First-principles data

Compound; Space group; Case; Method; Result; measured
O4TiZr; Cmmm; -; DFT (r2SCAN); "shear modulus G 108 GPa; tensile modulus 278 GPa"; O4TiZr (alloy, Pbcn): Young's modulus = 161 GPa (impulse excitation on ceramics of several porosities)
Br2C2Cd; P-3m1; -; r2SCAN+D4; "density ρ 4.40 g/cm3; energy above the lowest-energy combination of other phases 28 meV atom⁻¹; density of states at the Fermi level 0.01 per eV per atom"; -
CoF6Nb; C2/c; -; r2SCAN+U; computed lowest direct bandgap 0.74 eV; -
TiAsPSe6; R3; -; DFT (r2SCAN); cell volume per atom 28.6 Å³ per atom; -
B5Ru4; P63/mmc; -; the RPA on formation and cohesion (on r2SCAN's orbitals); "RPA formation energy -0.31 eV atom⁻¹; RPA cohesive energy 6.34 eV atom⁻¹"; -
FeGa2S5; Pmn21; -; r2SCAN+rVV10; "density ρ 4.06 g/cm3; energy above the lowest-energy combination of other phases 78 meV atom⁻¹; atomization energy per atom 3.94 eV atom⁻¹"; -
CO2Zr2; R-3m; -; r2SCAN+rVV10; formation energy -2.45 eV atom⁻¹; -
WSb2F; C2/m; -; r2SCAN+rVV10; "density ρ 8.20 g/cm3; energy above the lowest-energy combination of other phases 86 meV atom⁻¹; atomization energy per atom 4.48 eV atom⁻¹; density of states at the Fermi level 0.36 per eV per atom"; -
BaV3NS4; Pm; -; DFT (r2SCAN); "density ρ 4.09 g/cm3; energy above the lowest-energy combination of other phases 130 meV atom⁻¹; atomization energy per atom 5.05 eV atom⁻¹; density of states at the Fermi level 0.21 per eV per atom"; -
Hf27Si5; P21/m; treated as non-magnetic; DFT (r2SCAN); formation energy -0.27 eV atom⁻¹; -
Nb2S2Se; Cmcm; -; r2SCAN+rVV10; cell volume per atom 19.4 Å³ per atom; -
GeHf2Ni; P21/m; -; DFT (r2SCAN); formation energy -0.66 eV atom⁻¹; -